Simulation summary

## Sr2CoWO6 (Fm-3m)
revTPSS results
electronic density of states near the Fermi level (within about 0.2 eV): 0.425 states/eV per atom
spin polarization around the Fermi energy: -99.23 %
largest single-site spin moment (m_max): 2.619 μB
expt.: Sr2CoWO6 (P21/c): ordered moment 2.35 μB (powder, for Co, 4 K, neutron diffraction)